Calculated properties

crystal; symmetry; case; functional; remark; result; lab value
PbCl2-type ZrSb2(210) surface; -; slab: large; r2SCAN meta-GGA; -; "r²SCAN adsorption energy of H -0.06 eV; r²SCAN adsorption energy of N 0.36 eV; r²SCAN adsorption energy difference ΔE_H* − ΔE_N* -0.42 eV"; -
L11 CuNi(01-12) surface; -; -; r2SCAN meta-GGA; -; "r²SCAN adsorption energy of H -0.66 eV; r²SCAN adsorption energy of N -0.07 eV; r²SCAN adsorption energy difference ΔE_H* − ΔE_N* -0.59 eV"; -
tetragonal ordered In0.5Ga0.5As; I-42d, no. 122; -; DD-r2SCANH with spin-orbit coupling; -; calculated band gap Eg 0.69 eV; In0.5Ga0.5As (alloy, F-43m): band gap = 0.72 eV (polycrystal, 300 K, direct, n = 5e16 to 2.5e18 cm-3, photoconductivity)
tetragonal Rh4Mg4ScLu; P4/mmm, no. 123; -; r2SCAN meta-GGA; -; formation energy per atom -0.68 eV/atom; -
tetragonal AlCdBS4; I-4, no. 82; -; r2SCAN+rVV10; -; bulk modulus 63 GPa; -
rhombohedral Zr32O9N27; R-3m, no. 166; -; r2SCAN meta-GGA; -; volume 12.2 Å³/atom; -
rhombohedral Ti7Sc6N12; R-3, no. 148; -; r2SCAN meta-GGA; -; "rigidity modulus 172 GPa; Young's modulus 416 GPa"; -
SrAg2O4; P42/mmc; (110) surface; r2SCAN meta-GGA; -; surface energy σ 0.94 J/m²; -
rhombohedral GeSe; -; without spin polarization; r2SCAN+rVV10; -; "density ρ 5.49 g cm⁻³; E_coh per atom 3.57 eV/atom"; GeSe (Pnma): density = 5.6 g/cm³, cohesive energy = 642 kJ/mol (heats of formation)
rhombohedral Zr8NiAs4Te8(0001) surface; R-3m, no. 166; slab: large; r2SCAN meta-GGA; -; r²SCAN adsorption energy of F 0.20 eV; -
K3AsO3; P213; -; r2SCAN+rVV10; -; "rigidity modulus 7 GPa; Young's modulus 20 GPa"; -
orthorhombic KI3; Cmcm, no. 63; -; r2SCAN+rVV10; -; formation energy per atom -0.81 eV/atom; KI3 (phase not stated): formation enthalpy = -76.6 kcal/mol (298 K)
monoclinic HgPdMn; P21/m, no. 11; -; r2SCAN meta-GGA; -; "density ρ 11.21 g cm⁻³; E_coh per atom 2.81 eV/atom; N(EF) 0.335 per eV per atom"; -
CsSc3Te5; P21/m; -; r2SCAN+rVV10; -; calculated band gap Eg 0.60 eV; -
orthorhombic RuCd2Cl6; Pnnm, no. 58; H_i; r2SCAN+rVV10, against HSE06's band edges; -; "deepest defect transition level, from the nearer of the VBM and CBM 0.90 eV; position of the defect's donor level below E_CBM 1.67 eV; acceptor energy level EA measured from the top of the valence band 1.99 eV; formation energy of interstitial H⁺ with the Fermi level at the valence band maximum 0.88 eV"; -
NdNiGa; P4/nmm; -; r2SCAN meta-GGA; -; "rigidity modulus 26.5 GPa; Young's modulus 70.7 GPa"; -
tetragonal Ga2BeGeAs4; I-4, no. 82; -; r2SCAN+rVV10; -; "density ρ 5.15 g cm⁻³; E_compound − E_competing phases 4 meV per atom; E_coh per atom 3.62 eV/atom"; -
triclinic BeHPO4·H2O(001) surface; P1, no. 1; -; r2SCAN+rVV10; may be polar; surface energy σ 0.59 J/m²; -
tetragonal Ba4GeTe2(332) surface; I-42d, no. 122; -; r2SCAN+rVV10; -; surface energy σ 0.62 J/m²; -
hexagonal In5IrLa3; P-62m, no. 189; -; r2SCAN meta-GGA; -; net magnetic moment μ 0.00 μB/atom; -
cubic Cu3Mg; Pm-3m, no. 221; -; r2SCAN meta-GGA; -; net magnetic moment μ 0.00 μB/atom; -
K2ZnSiSe4; I-42m; -; r2SCAN+rVV10; -; net magnetic moment μ 0.00 μB/atom; -
Ca3SiO; P63/mmc; -; HSE06 hybrid DFT; -; calculated band gap Eg 1.09 eV; Ca3SiO (Pnma): band gap = 0.87 eV (powder, diffuse reflectance)
orthorhombic In4Pt2Zr5(310) surface; Pnma, no. 62; -; r2SCAN meta-GGA; -; surface energy σ 1.61 J/m²; -